First-principles data

According to PBE, tetragonal barium metatitanate (biaxially strained by +2% in the (001) plane) has a mean atomic volume of 13.6 Å^3/atom. Experiment gives unstrained BaTiO3 (P4mm) a volume of 12.86 Å³/atom (diffraction).